With DFT-PBEsol, we obtain for the neutral vacancy (VSi) (site 3 of 4) in triclinic silicon (Si) (space group P-1, #2) (32 atoms per supercell, pure elements as reference) a defect formation energy of 2.56 eV.

With DFT-PBEsol, we obtain for As incorporated on the Se sublattice (AsSe) in naumannite (silver selenide) (substituted fraction x = 1/8) a ΔE_sub of 0.89 eV.

With DFT-PBE, we obtain for a (010)-oriented monoclinic Ba2LaNbO6 surface (space group C2/m, #12) (9.2 Å thin film) an average nearest-neighbour interatomic distance of 2.171 Å, a distance between the top and bottom atomic planes of the slab of 8.655 Å and a shortest interatomic distance of 1.859 Å.

With GFN1-xTB (tight binding), we obtain for As incorporated on the Ge sublattice (AsGe) in rhombohedral ordered Ge0.125Si0.875 (space group R3, #146) (substituted fraction x = 1/4) a DOS near EF (about ±0.4 eV) of 0.224 states/eV per atom.

With PET-OMAD-S (machine-learned potential), we obtain for a neutral missing Pt atom (VPt) in monoclinic IrPtSi2 (space group P21/m, #11) (32 atoms per supercell, pure elements as reference) a defect formation energy of 2.50 eV.

With DFT-PBEsol, we obtain for the (010) surface of AgBiO2 (space group C2/m) (5.3 Å film) an ionization potential of 4.82 eV.

In experiments on GaAl2N3 (alloy, P63mc), the band gap is 4.87 eV (film, optical transmittance and reflectance). With HSE06@PBE, we obtain for a (11-20)-oriented trigonal GaAl2N3 surface (space group P3m1, #156) (6.2 Å thin film) a theoretical band gap of 3.42 eV.

With MACE-MPA-0 (machine-learned potential), we obtain for orthorhombic AgCu2Sn (space group Cmcm, #63) a formation enthalpy of 0.05 eV/atom.